DFT results

B3LYP run on antifluorite Na2S finished: theoretical min. direct gap = 3.87 eV
vdW-DF3-opt2 run on chalcopyrite SnCdP2 (I-42d) finished: theoretical min. direct gap = 0.23 eV [experiment: band gap 1.17 eV (chalcopyrite, 298 K, direct)]
G0W0 from r²SCAN, plus r²SCAN's shift by spin-orbit coupling run on monoclinic Pb2Nb2O15Se4 (C2/c), r2SCAN-optimized structure finished: theoretical min. direct gap = 4.62 eV
r²SCAN0 run on kyawthuite (BiSbO4) (C2/c) finished: theoretical min. direct gap = 5.82 eV
vdW-DF3-opt2 run on Ce3Pd3Bi4 (I-43d) finished: theoretical min. direct gap = 0.25 eV
HSEsol run on orthorhombic InYBa2Te5 (Cmc21) finished: theoretical min. direct gap = 1.38 eV [experiment: band gap 1.36 eV (powder, diffuse reflectance)]
RPBE run on PbCl2-type BaBr2 finished: theoretical min. direct gap = 4.61 eV
B3LYP run on monoclinic CaTe2O5 (P21/c) finished: theoretical min. direct gap = 5.41 eV